{"compound": "RbAgF2", "space_group": "R-3m, rhombohedral", "method": "DFT (PBEsol)", "bulk modulus K [GPa]": 18}
{"compound": "TiWIrAl3", "space_group": "Amm2", "method": "DFT (PBEsol)", "bulk modulus K [GPa]": 179}
{"compound": "Sr2CaInO", "space_group": "P4/mmm, tetragonal", "method": "HSE12s", "bulk modulus K [GPa]": 44}
{"compound": "BaPbF4", "space_group": "P4/mmm, tetragonal", "method": "PBEsol+D3", "bulk modulus K [GPa]": 76}
{"compound": "chalcopyrite MgSiAs2", "space_group": "I-42d", "method": "DFT (PBEsol)", "bulk modulus K [GPa]": 63}
{"compound": "Rb2H2S", "space_group": "I4/mmm, tetragonal", "method": "PET-OMAD-S (machine-learned potential)", "bulk modulus K [GPa]": 18}
{"compound": "CrIrS", "space_group": "Cmcm, orthorhombic", "method": "rVV10", "bulk modulus K [GPa]": 71}
{"compound": "Ba2Y2O5", "space_group": "C2/m", "method": "BEEF-vdW", "bulk modulus K [GPa]": 95}
{"compound": "ordered VTe1.75Se0.25", "space_group": "P3m1, trigonal", "method": "rVV10", "bulk modulus K [GPa]": 35}
{"compound": "CuGa4AlTe8", "space_group": "P-42m, tetragonal", "method": "DFT (PBEsol)", "bulk modulus K [GPa]": 36}
{"compound": "Lu2Al2GaN5", "space_group": "R-3m, rhombohedral", "method": "HSE06 hybrid DFT", "bulk modulus K [GPa]": 222}
{"compound": "Li4HgN2", "space_group": "R-3m", "method": "SevenNet-0 (machine-learned potential)", "bulk modulus K [GPa]": 66}
{"compound": "In5AlP4As2", "space_group": "P3m1", "method": "DFT (PBEsol)", "bulk modulus K [GPa]": 59}
{"compound": "ordered AlP0.75As0.25", "space_group": "R-3m, rhombohedral", "method": "DFT (PBEsol)", "bulk modulus K [GPa]": 102}
{"compound": "PbZnSn2Se4", "space_group": "Pmmm, orthorhombic", "method": "DFT (PBEsol)", "bulk modulus K [GPa]": 58}
{"compound": "VCu3", "space_group": "Pm-3m, cubic", "method": "DFT (PBEsol)", "bulk modulus K [GPa]": 154}
{"compound": "ScPdP", "space_group": "P-62m, hexagonal", "method": "DFT (PBEsol)", "bulk modulus K [GPa]": 152}
{"compound": "RuRhPt2Al4", "space_group": "P4mm, tetragonal", "method": "PET-OMat-S (machine-learned potential)", "bulk modulus K [GPa]": 189}
{"compound": "ordered Sn0.25Si0.625Ge0.125", "space_group": "Pm, monoclinic", "method": "DFT (PBEsol)", "bulk modulus K [GPa]": 73}
{"compound": "Nb3Cu", "space_group": "Cmmm, orthorhombic", "method": "r2SCAN meta-GGA", "bulk modulus K [GPa]": 170}
{"compound": "LiAgGa2Se4", "space_group": "I-4, tetragonal", "method": "HSE06 hybrid DFT", "bulk modulus K [GPa]": 46}
{"compound": "zircon-type lutetium orthophosphate", "method": "r2SCAN meta-GGA", "bulk modulus K [GPa]": 164, "expt.": "bulk modulus 169.3 GPa (Hill average of elastic constants measured by Brillouin scattering)"}
{"compound": "ordered Ta0.5Nb0.5", "space_group": "Fd-3m, cubic", "method": "HSE12s", "bulk modulus K [GPa]": 190}
{"compound": "In4AlPAs4", "space_group": "Imm2, orthorhombic", "method": "SOGGA11", "bulk modulus K [GPa]": 61}
{"compound": "MgBeZn2Te4", "space_group": "R3m, rhombohedral", "method": "DFT (PBEsol)", "bulk modulus K [GPa]": 48}
{"compound": "Zn3TeS2", "space_group": "I212121, orthorhombic", "method": "DFT (PBEsol)", "bulk modulus K [GPa]": 73}
{"compound": "In2Al2AsP3", "space_group": "P-4m2, tetragonal", "method": "r2SCAN meta-GGA", "bulk modulus K [GPa]": 76}
{"compound": "Mg4TaPN6", "space_group": "Cm, monoclinic", "method": "DFT (PBEsol)", "bulk modulus K [GPa]": 139}
{"compound": "Ca3Mg3Zn2", "space_group": "P-62m, hexagonal", "method": "PET-OMAD-S (machine-learned potential)", "bulk modulus K [GPa]": 31}
{"compound": "LuYTl2Te3S", "space_group": "Pm, monoclinic", "method": "DFT (PBEsol)", "bulk modulus K [GPa]": 34}
{"compound": "disodium tellurate", "space_group": "I-42m, tetragonal", "method": "SevenNet-0+D3(BJ) (machine-learned potential)", "bulk modulus K [GPa]": 22}
{"compound": "MoAlB4", "space_group": "P6/mmm, hexagonal", "method": "MACE-MPA-0 (machine-learned potential)", "bulk modulus K [GPa]": 323}